Compound; Symmetry; System; measured; Method; Theoretical smallest valence-to-conduction band separation at the same k-point [eV]
chalcopyrite silver indium disulfide; -; -; band gap = 1.9 eV (chalcopyrite); HSE06; 1.52
CaC2-type barium dioxide; -; -; -; r2SCANh; 3.50
EuLi2GeS4; I-42m; -; -; HSE06; 2.25
CaCl2-type CaBr2; Pnnm; -; -; r2SCANh; 5.94
In2Na2GeSe6; Cc; at the r2SCAN+rVV10 geometry; band gap = 2.47 eV (monoclinic); B3LYP; 2.71
ZnB12O24H10; P2_1/c; at the r2SCAN+rVV10 geometry; -; mTASK; 8.88
CsCl-type caesium bromide; Pm-3m; -; band gap = 7.3 eV (CsCl type, mostly low-temperature values); B3LYP; 5.62
Ba5B3O9F; Pnma; -; optical gap = 5.3 eV (orthorhombic, Sr5(BO3)3F type, single crystal, 300 K, optical absorption); r2SCAN0; 6.71